Calculated properties

Q: What does r²SCAN give for LiBeBO3 (P1)?
A: The computed band gap is 7.29 eV.

Q: What does r²SCAN give for RbIr4Ge3 (P4/mmm)?
A: The computed band gap is 0.00 eV.

Q: What does r²SCAN give for ThIrIn5 (P4/mmm)?
A: The computed band gap is 0.00 eV.

Experimentally, BiBr0.5I0.5 (alloy, C2/m) has a band gap of 0.1 eV (77 K, laser ARPES on cleaved).
Task: estimate the r2SCAN+D4 result for Bi2IBr (C2/m).
Answer: computed band gap 1.05 eV